[HISS] PdCl2, neutral palladium vacancy defect in a sheet, supercell size: 36 atoms (remark: doubtful): ionisation energy = 8.39 eV
[PBEsol] Cu3Sc2InO6 in C2/m: isotropic shear modulus μ (Hill approximation) = 40.76 GPa, VRH Young's modulus = 111.6 GPa, highest Γ-point phonon frequency of the simulation cell = 679.0 cm^-1, energy relative to the composition-weighted average of CuInO2 and CuScO2 in their R-3m forms = 22.90 meV atom⁻¹, Poisson's ratio from the Hill-averaged bulk and shear moduli = 0.369, v_L (polycrystal) = 6.114 km s⁻¹
[HISS] HfSnS3Te in Cm, neutral Hf vacancy (5-fold site), 24-atom cell: electronic DOS in a window of about ±0.4 eV centered on the Fermi energy = 0.024 states/eV per atom
[PBEsol] MnCo2Sn3 in Cmmm: electronic DOS in a window of about ±0.4 eV centered on the Fermi energy = 0.708 states/eV per atom, near-E_F spin polarization = -24.04 %, maximum local spin moment = 2.570 μ_B
[r²SCAN] Sn4GeSi9 in Cm, neutral tin vacancy defect (site 4 of 4), supercell size: 42 atoms (remark: doubtful: a label or description may not fit the structure that was computed): mean outward NN displacement Δr around the defect = -0.763 Å, displacement d_max of the most displaced host atom = 2.402 Å
[r²SCAN] GaAl2Te3 in C2/m, cadmium replacing aluminum (next to 1 Al and 3 Te), 1/12 substitution (remark: doubtful: it includes the strain energy of another functional's geometry): ΔE_sub = 0.76 eV
[mBEEF] Mg2In9Bi in P4/mmm, cadmium replacing magnesium, 1/4 substitution: electronic DOS in a window of about ±0.4 eV centered on the Fermi energy = 0.418 states/eV per atom
[PBEsol] MgCdSSe in P4/mmm, zinc replacing magnesium, 1/8 substitution: electronic DOS in a window of about ±0.4 eV centered on the Fermi energy = 0.161 states/eV per atom
[PBEsol] Nb3V8Al in P3m1, neutral antisite aluminum on the niobium sublattice (next to 4 Nb and 12 V), relative to the pure elements, supercell of 36 atoms: ΔE_f = 0.27 eV
[PBEsol] CsNa5Bi2 in P3m1, (11-20)-oriented surface, film thickness 10.9 Å: ionisation energy = 3.08 eV
[r²SCAN] Co3Ni in Pm-3m, (111)-oriented surface, film thickness 6.0 Å: surface energy γ = 2.31 J/m^2
[r²SCAN] LiAgAl2S4 in I-4, neutral aluminum self-interstitial, relative to the pure elements, supercell of 32 atoms: ΔE_f = 4.13 eV
[PBEsol+DMFT] Rb2PdBr3I in Amm2: maximum PM-phase persistent d-shell moment = 0.014 μ_B, highest instantaneous on-site magnetic moment of the d electrons = 0.785 μ_B
[PBEsol] Pd4Au3Al in I4/mmm, (100) surface, 8.2 Å film (remark: doubtful): electronic DOS in a window of about ±0.2 eV centered on the Fermi energy = 0.312 states/eV per atom
[PET-OMat-S (machine-learned potential)] Hf2FeCu in P4/mmm: formation enthalpy = -0.22 eV atom⁻¹
[PBEsol] Ag2CdSiS4 in I-42m: theoretical smallest valence-to-conduction band gap at the same k-point = 1.027 eV [observed: Ag2CdSiS4 (Pmn21): band gap 2.56 eV (powder, diffuse reflectance)]